Computed values

MnW2O7 (R-3)
functional: r2SCAN meta-GGA
average volume per atom: 19.8 A^3/atom

EuCdSi (P63/mmc)
functional: r2SCAN meta-GGA
average volume per atom: 24.5 A^3/atom

barium calcium chloride Ba2CaCl6 (P2_1/c)
functional: r²SCAN+rVV10
average volume per atom: 29.1 A^3/atom

lithium thallium tin selenide Li3TlSnSe4 (P2)
functional: r2SCAN meta-GGA
average volume per atom: 28.8 A^3/atom

YScCu2Sn intermetallic (P4_2/mnm), non-spin-polarized
functional: r2SCAN meta-GGA
average volume per atom: 19.3 A^3/atom

AgPN2 (I-42d)
functional: r²SCAN+rVV10
average volume per atom: 10.9 A^3/atom

Na2SiO3 (Cmc2_1)
functional: r2SCAN meta-GGA
average volume per atom: 12.7 A^3/atom
measured: volume = 12.58 Å³/atom (diffraction)

LaCuGeSe4 (I-4)
functional: r²SCAN+rVV10
average volume per atom: 25.0 A^3/atom

NaAg2RhF6 (Fm-3m)
functional: r2SCAN meta-GGA
average volume per atom: 13.6 A^3/atom

zinc nickel cobalt oxide ZnNi2Co2O5 (Immm)
functional: r²SCAN+U
average volume per atom: 9.5 A^3/atom

lithium neodymium sulfide LiNdS2 (R-3m)
functional: r²SCAN+rVV10
average volume per atom: 21.9 A^3/atom

Hg3Te2At2 (I2_12_12_1)
functional: r²SCAN+rVV10
average volume per atom: 36.7 A^3/atom

Cs2KCrF6 (Fm-3m)
functional: DFT (PBE)
average volume per atom: 19.2 A^3/atom
measured: volume = 18.25 Å³/atom (diffraction)

MgTi2N (P63/mmc)
functional: r2SCAN meta-GGA
average volume per atom: 14.6 A^3/atom

sodium carbide NaC9 (Cmmm)
functional: r²SCAN+rVV10
average volume per atom: 10.7 A^3/atom

KRh2P2 (I4/mmm)
functional: HSEsol
average volume per atom: 19.4 A^3/atom
measured: volume = 19.59 Å³/atom (diffraction)

barium germanide BaGe2 (Cmmm)
functional: r2SCAN meta-GGA
average volume per atom: 28.4 A^3/atom
measured: BaGe2 (I41/amd): volume = 27.93 Å³/atom (diffraction)

Ba3Sb2B4Se10 (C2)
functional: r²SCAN+rVV10
average volume per atom: 27.6 A^3/atom

Hf3Pd2CuAl3 intermetallic (P-62m)
functional: r2SCAN meta-GGA
average volume per atom: 16.9 A^3/atom

ordered MgSe0.2S0.8 (R-3m)
functional: r²SCAN+rVV10
average volume per atom: 18.0 A^3/atom

barium praseodymium niobium oxide Ba2PrNbO6 (R-3)
functional: r2SCAN meta-GGA
average volume per atom: 16.1 A^3/atom
measured: Ba2PrNbO6 (P21/c): volume = 15.77 Å³/atom (diffraction)

nickel manganese iron fluoride Ni2Mn2FeF10 (P4_2/mnm)
functional: r²SCAN+U
average volume per atom: 12.2 A^3/atom

Li2Nd intermetallic (I4/mmm)
functional: r²SCAN+rVV10
average volume per atom: 25.6 A^3/atom

Ba2GaO3Cl (P4/nmm)
functional: r2SCAN meta-GGA
average volume per atom: 17.8 A^3/atom